Simulation summary

[r2SCAN+rVV10] Tl3U3TcS8 [No. 166]: V/N = 26 Å³/atom
[r²SCAN] CsCl-type LaTl: V/N = 31 Å³/atom; vs measured: volume = 30.49 Å³/atom (diffraction)
[r²SCAN] Y2HfO5 [No. 15]: V/N = 14 Å³/atom
[r2SCAN+U] Fe4(OH)12·H2O [No. 1]: V/N = 7 Å³/atom
[r²SCAN] Cu13Fe2Ge2S16 [No. 215]: V/N = 18 Å³/atom
[r²SCAN] K2Cu2PaS4 [No. 12]: V/N = 22 Å³/atom
[r²SCAN] Mg2RuZn3 [No. 166]: V/N = 16 Å³/atom
[r²SCAN] ordered CaRuSn0.5Si0.5 [No. 99]: V/N = 22 Å³/atom